First-principles data

When monoclinic ordered Cs₀.₇₅Rb₁.₂₅Te (Pm) is calculated with HSE06, the calculated band gap is 2.47 eV.
When Fr2MoCuI6 (Fm-3m) (at 0.5 GPa) is calculated with PBEsol (remark: not the ground state), the calculated band gap is 0.00 eV.
We ran PBEsol+DMFT on HfTiB4 (P6/mmm) (2 + 2 superlattice) and found that its calculated band gap is 0.00 eV.
We ran HSE06 on tetragonal Ga₂PBi (P4̄m2) and found that its calculated band gap is 0.00 eV.
When orthorhombic CoNiB₂ (Amm2) (8 GPa) is calculated with HSE06, the calculated band gap is 0.00 eV.
When triclinic ZnIn₂S₂Se₂ (P1) (4 GPa) is calculated with SCAN0, the calculated band gap is 3.16 eV.
We ran PBEsol on monoclinic BaLi₂SiTe₃Se (Cm) and found that its calculated band gap is 0.75 eV.
We ran HSE03 on trigonal ordered Cd₀.₅Zn₀.₅Se₀.₂₅Te₀.₇₅ (P3m1) and found that its calculated band gap is 0.88 eV.
We ran WC on SrTa2S5O (Cm) (+2% uniaxial strain along [001], other dimensions held) and found that its calculated band gap is 1.27 eV.
When normal spinel magnesium aluminum oxide (uniaxial [111] strain of +2.4%) is calculated with RS-DDH, the calculated band gap is 8.53 eV.
When monoclinic digallium triselenide (ε_biax = +3% in the (010) plane) is calculated with LDA, the calculated band gap is 0.92 eV. As measured, unstrained Ga2Se3 (β, Cc) has a band gap of 2.04 eV (77 K, indirect, electroabsorption).
When monoclinic Ni₃PdAg (C2/c) is calculated with PBEsol+DMFT, the calculated band gap is 0.00 eV.
We ran HSE06 on tetragonal AuCu₄ (I4/m) and found that its calculated band gap is 0.00 eV.
We ran HSE06 on trigonal zinc nitride (P3̄m1) (remark: doubtful) and found that its calculated band gap is 0.55 eV. When Zn3N2 (Ia-3) is measured, the band gap is 0.99 eV (film, optical gaps extrapolated to remove the Moss-Burstein shift).
When cubic hydrogen (Pa3̄) (1 GPa) is calculated with rSCAN, the calculated band gap is 9.32 eV. When H2 (solid, P63/mmc) is measured, the optical gap is 10.9 eV (electronic excitation threshold at zero pressure).
We ran HSE03 on orthorhombic LaCu₄In (Cmmm) and found that its calculated band gap is 0.00 eV.
When cubic manganese aluminum (Pm3̄m) is calculated with GW (G0W0@PBEsol), the calculated band gap is 0.00 eV.
When orthorhombic Mo₅Pt (Cmmm) is calculated with HISS, the calculated band gap is 0.00 eV.
When L21 Co₂FeAl (-3.6% [001] uniaxial strain, lateral dimensions fixed) is calculated with HSE06, the calculated band gap is 0.00 eV.
We ran HSE06 on tetragonal W₂RuAl (I4/mmm) and found that its calculated band gap is 0.00 eV.
We ran HSE06 on monoclinic TaCr₂S₆ (C2/m) and found that its calculated band gap is 0.00 eV.
We ran LDA on tetragonal BiCuSeO (P4/nmm) and found that its calculated band gap is 0.23 eV. As measured, it has a band gap of 0.8 eV (ZrCuSiAs type).
When Mg2TaN3 (Cmc21) is calculated with DD-r2SCANH, the calculated band gap is 4.84 eV.
When triclinic ScAsS₃Se (P1) (same cell size and shape as GaAsS₃Se) is calculated with DD-RSH-CAM, the calculated band gap is 2.45 eV.
When tetragonal ordered Ba₃Al₀.₅Ga₀.₅O₅ (I4̄2m) is calculated with SCAN, the calculated band gap is 0.00 eV.
When cubic ordered RbCl₀.₂₅Br₀.₇₅ (Pm3̄m) (uniaxial [110] strain of -2.4%) is calculated with HSE06, the calculated band gap is 5.51 eV.
We ran LDA on tetragonal ordered In₀.₅Al₀.₅P (P4̄m2) ((100) biaxial strain, ε∥ = +3%, ε⊥ = 0) and found that its calculated band gap is 1.03 eV. Experimentally, In0.5Al0.5P (alloy, F-43m) has a smallest direct gap of 2.69 eV (film, 5 K).
We ran r2SCAN on orthorhombic silver aluminum oxide and found that its calculated band gap is 1.28 eV. Experimentally, AgAlO2 (Pna21) has an optical gap of 2.8 eV (give or take 0.1, at an unstated temperature, by diffuse reflectance, on a powder).
We ran DSH on rhombohedral ordered Mg₀.₅Zn₀.₅Se₀.₅Te₀.₅ (R3m) (ε_biax = +0.8% in the (0001) plane) and found that its calculated band gap is 2.86 eV.
When CaRhF6 (R-3) is calculated with LDA, the calculated band gap is 0.00 eV.
When orthorhombic YScB₄ (Immm) is calculated with HISS, the calculated band gap is 0.00 eV.
When trigonal Sc₂MnRu₂Sn (P3̄m1) is calculated with HSE06, the calculated band gap is 0.00 eV.